Calculated properties

Cr2O3 (#167) (-1% biaxial strain in the (10-10) plane) was studied in r²SCAN, where its V/N equals 9.6 Å^3/atom. Experimentally, unstrained Cr2O3 (R-3c) has a volume of 9.64 Å³/atom (diffraction).

Within LDA, HfSnS4 (#164) (+1.2% biaxial strain in the (0001) plane) is found to have a V/N of 21.5 Å^3/atom.

Within GGA-PBE, Li2TaNbO6 (R3) (+2.4% biaxial strain in the (0001) plane) is found to have a V/N of 12.0 Å^3/atom.

Within GGA-PBE, Ta2NbMn8Al (#156) is found to have a V/N of 12.9 Å^3/atom.

Within LDA, Sn2AsI (#166) (at 1.5 GPa) is found to have a V/N of 27.8 Å^3/atom.

SrNi2Mn2O8 (#148) was studied in PBE+U, where its V/N equals 12.0 Å^3/atom.

Ta2S5 (#139) was studied in MACE-MPA-0 (machine-learned potential), where its V/N equals 34.6 Å^3/atom.

Within GGA-PBEsol, Ga2AlP3 (#156) (-1% biaxial strain in the (0001) plane) is found to have a V/N of 19.9 Å^3/atom.

Within GGA-PBEsol, Hf9Nb (#187) (at 10 GPa) is found to have a V/N of 19.7 Å^3/atom.

Within GGA-PBEsol, B3AlN2Sb2 (#25) is found to have a V/N of 13.4 Å^3/atom.

Within SCAN, ordered In0.5Ga0.5As (#39) is found to have a V/N of 25.3 Å^3/atom.

rock-salt YN (Fm-3m) (+0.8% uniaxial strain along [110]) was studied in GGA-PBEsol, where its V/N equals 14.4 Å^3/atom. As measured, unstrained YN (Fm-3m) has a volume of 14.50 Å³/atom (diffraction).

antifluorite Rb2Te was studied in PET-MAD-S 1.6 (machine-learned potential), where its V/N equals 51.6 Å^3/atom.

Within PET-OMat-S (machine-learned potential), TlGaAs2 (#123) is found to have a V/N of 22.7 Å^3/atom.

Within LDA, hexagonal NiSe (#194) (at 7.5 GPa) is found to have a V/N of 13.7 Å^3/atom. Experiment gives NiSe (P63/mmc) at ambient pressure a volume of 15.55 Å³/atom (diffraction).

Within MACE-MPA-0 (machine-learned potential), In2SeS (Pmn21) is found to have a V/N of 27.0 Å^3/atom.

SnWO5 (#6) (at 20 GPa) was studied in WC, where its V/N equals 11.9 Å^3/atom.

Zr3CN2 (P-3m1) (+2.25% uniaxial strain along [1-100]) was studied in MACE-MPA-0 (machine-learned potential), where its V/N equals 12.6 Å^3/atom.

Ag5CuSn2 (#11) was studied in GGA-PBEsol, where its V/N equals 17.5 Å^3/atom.

Within SevenNet-l3i5 (machine-learned potential), K2SeBr6 (Fm-3m) is found to have a V/N of 34.0 Å^3/atom. Measurements on it find a volume of 30.91 Å³/atom (diffraction).

MoZr4N5 (#71) was studied in SevenNet-0 (machine-learned potential), where its V/N equals 11.9 Å^3/atom.

Within PET-MAD-S 1.6 (machine-learned potential), ZrNb5N6 (R32) is found to have a V/N of 10.9 Å^3/atom.

Within rev-vdW-DF2, Ge2SbBiTe5 (#156) is found to have a V/N of 30.6 Å^3/atom.

Ba3Ti2PbO9 (#38) was studied in GGA-PBE, where its V/N equals 14.1 Å^3/atom.